Formula; Space group; Case; Functional; Remark; Result; experimental value
orthorhombic InGa3NAs3; Amm2, No. 38; -; PBEsol; without LO-TO splitting; highest optical phonon frequency at Γ 449 cm^-1; -
orthorhombic SnGeSi4; Imm2, No. 44; pressurized to 1 GPa; r2SCAN; -; "lattice constant a 3.980 Å; unit-cell edge length b 3.986 Å; c-axis lattice parameter 16.96 Å; calculated density 3.747 g/cc; nearest-neighbor distance averaged over all atoms 2.415 Å; distance from silicon to the closest atom in its first coordination shell 2.376 Å"; -
rhombohedral Al3InAs2Sb2; R3m, No. 160; -; LDA; -; "S-wave velocity of the polycrystalline material 2.686 km s⁻¹; Debye temperature ΘD from the average sound velocity 298.0 K"; -
Hg4MnSe2Te3; Imm2; -; r2SCAN; not the ground state; "calculated density 7.189 g/cc; nearest-neighbor distance averaged over all atoms 2.734 Å; lattice constant a 4.523 Å; unit-cell edge length b 4.524 Å; c-axis lattice parameter 31.56 Å; mean distance between the mercury site and the 4 closest atoms 2.766 Å"; -
rhombohedral Ta2SiC; R-3m, No. 166; -; PET-MAD-S 1.6 (machine-learned potential); without LO-TO splitting; highest optical phonon frequency at Γ 636 cm^-1; -
tetragonal ordered Mg0.5Zn0.5O; P4/mmm, No. 123; uniaxial [110] strain of +1%; r2SCAN; -; average volume per atom 10 A^3/atom; -
AgNb3O8; C2/c; -; r2SCAN; -; formation energy -2.6 eV/atom; -
hexagonal Ti6SeO5; P-62m, No. 189; -; MACE-MPA-0 (machine-learned potential); -; formation energy -2.1 eV/atom; -
As5AlN3P3; P3m1; -; LAK; doubtful: it includes the strain energy of another functional's geometry; formation energy 0.4 eV/atom; -
tetragonal ZnCdYLa; P4mm, No. 99; -; N12; -; average volume per atom 26 A^3/atom; -
trigonal Sn6SiC; P3m1, No. 156; (0001) biaxial strain, ε = +1.5%; r2SCAN; without LO-TO splitting; highest optical phonon frequency at Γ 530 cm^-1; -
trigonal In3NPAs; P3m1, No. 156; pressurized to 2 GPa; PBEsol; -; average volume per atom 22 A^3/atom; -
hexagonal SbSeBr; P63mc, No. 186; same cell size and shape as SbSeCl; HSE06+D3(BJ); -; theoretical bandgap 1.1 eV; unstrained SbSeBr (SbSI type, Pnma): band gap = 1.84 eV
NbZnI4; C2/m; on the lattice of NbCdI4; HSE06+D3(BJ); -; theoretical bandgap 0.0 eV; -
trigonal Al2BaGe2O8; P-3, No. 147; -; HSE06; doubtful; reciprocal of the direction-averaged inverse hole effective mass 6.518 m0; -
hcp Ru; P63/mmc; -; HSE06; -; average volume per atom 13 A^3/atom; volume = 13.55 Å³/atom (diffraction)
tetragonal ZnBeGe2Sb4; I-4, No. 82; -; PBEsol; -; lowest ω_opt(Γ) (< 0 if imaginary) 56.37 cm^-1; -
Heusler-type Mn3Si; -; uniaxial [001] strain of -3.6%; AM05; -; magnetic moment per atom 0.3 Bohr magnetons per atom; -
InZnAs2; P2/m; -; HSE06; -; formation energy 0.0 eV/atom; -
orthorhombic NiNbTa; Ima2, No. 46; -; PBEsol; -; "density of states N(E) averaged over approximately EF ± 0.4 eV 0.984 states/eV per atom; arithmetic mean of the Voigt and Reuss shear moduli 76.52 GPa; Young's modulus (Voigt–Reuss–Hill average) 205.8 GPa; highest zone-center phonon frequency of the computed cell 332.8 cm^-1; enthalpy of mixing ΔH_mix from the I4/mcm end members Ta2Ni and Nb2Ni 1.157 meV per atom; Poisson's ratio νH in the Hill approximation 0.345"; -
orthorhombic Al3Pd5; Cmmm, No. 65; -; HSE06; -; theoretical bandgap 0.0 eV; -
tetragonal AlGa2In2As5; I-4m2, No. 119; (001) biaxial strain, ε = +0.8%; r2SCANh+SOC; -; theoretical bandgap 1.1 eV; -
orthorhombic SnMnBaSb; Cmcm, No. 63; -; MACE-MPA-0 (machine-learned potential); -; average volume per atom 29 A^3/atom; -
cubic PdRuZr2; Fm-3m, No. 225; -; HSE06; -; "density of states N(E) averaged over approximately EF ± 0.2 eV 0.607 states/eV per atom; avg. Fermi velocity vF 5.776 10⁵ m/s; arithmetic mean of the Voigt and Reuss shear moduli 38.65 GPa; Young's modulus (Voigt–Reuss–Hill average) 107.8 GPa; second-order elastic constant C11 202.4 GPa; second-order elastic constant C12 155.1 GPa"; -